YbRu2Ge2 (I4/mmm): calculated and measured properties

### Lattice constant c
| source | value | notes |
|---|---|---|
| experiment | 9.755 Å | single crystal, X-ray powder diffraction |
| experiment | 9.757 Å | tetragonal ThCr2Si2 type, 300 K, X-ray powder diffraction |
| experiment | 9.763 Å | CeAl2Ga2 type |
| r²SCAN | 9.885 Å | calculated |
| GGA-PBEsol | 9.909 Å | calculated |

### Lattice constant a
| source | value | notes |
|---|---|---|
| experiment | 4.212 Å | single crystal, X-ray powder diffraction |
| experiment | 4.203 Å | CeAl2Ga2 type |
| r²SCAN | 4.232 Å | calculated |
| GGA-PBEsol | 4.186 Å | calculated |